{"compound": "GeFCl", "space_group": "P4/nmm, #129", "method": "r2SCAN meta-GGA", "V/N [Å³ per atom]": 17}
{"compound": "Sn3S2Se4", "space_group": "P3m1, #156", "system": "+0.75% uniaxial deformation along [1-100]", "method": "PBE+D3(BJ)", "V/N [Å³ per atom]": 25}
{"compound": "Ge3SiO8", "space_group": "P2, #3", "system": "+0.5% (001) biaxial strain", "method": "r2SCAN meta-GGA", "V/N [Å³ per atom]": 9}
{"compound": "InTaO4 (indium orthotantalate)", "space_group": "Cmmm, #65", "measured": "InTaO4 (P2/c): volume = 11.98 Å³/atom (diffraction)", "method": "DFT (PBEsol)", "V/N [Å³ per atom]": 12}
{"compound": "CsCl", "space_group": "Pm-3m", "system": "-4.5% biaxial strain in the (110) plane", "measured": "unstrained CsCl (Pm-3m): volume = 35.04 Å³/atom (diffraction)", "method": "DFT (PBE)", "V/N [Å³ per atom]": 35}
{"compound": "wurtzite zinc telluride", "space_group": "P63mc, #186", "measured": "volume = 27.59 Å³/atom (diffraction)", "method": "PW91", "V/N [Å³ per atom]": 29}
{"compound": "RuCo4Cu", "space_group": "C2/m, #12", "method": "MACE-MPA-0 (machine-learned potential)", "V/N [Å³ per atom]": 12}
{"compound": "YMn4Co3O12", "space_group": "Im-3", "method": "PBE+U", "V/N [Å³ per atom]": 10}
{"compound": "Zn2SSe", "space_group": "P-4m2, #115", "system": "-1.2% uniaxial deformation along [001]", "method": "DFT (PBE)", "V/N [Å³ per atom]": 22}
{"compound": "YF3 (yttrium(III) fluoride)", "space_group": "Pm-3m, #221", "measured": "YF3 (Pnma): volume = 11.96 Å³/atom (diffraction)", "method": "DFT (PBE)", "V/N [Å³ per atom]": 21}
{"compound": "Ni2GeSi", "space_group": "Pmc21, #26", "system": "-1.5% (001) biaxial strain", "method": "DFT-LDA", "V/N [Å³ per atom]": 12}
{"compound": "KScSTe", "space_group": "Pmm2", "method": "PET-OMAD-S (machine-learned potential)", "V/N [Å³ per atom]": 36}